Computed values

Crystal & Space group & Case & Method & Mean atomic volume [Å^3/atom] & experiment \\
\hline
B3Al4As6P & Imm2 & - & GGA-PBEsol & 18.3 & - \\
Ti$_2$Hf$_4$SiGe$_3$ & Amm2, no. 38 & +1.2% uniaxial strain along [100] & r²SCAN & 17.8 & - \\
Ruddlesden-Popper distrontium titanate & I4/mmm, no. 139 & +3% uniaxial strain along [110] & GGA-PBEsol & 13.6 & unstrained Sr2TiO4 (I4/mmm): volume 13.58 Å³/atom (diffraction) \\
Hg$_5$MgS$_6$ & C222, no. 21 & - & PET-MAD-S 1.6 (machine-learned potential) & 25.6 & - \\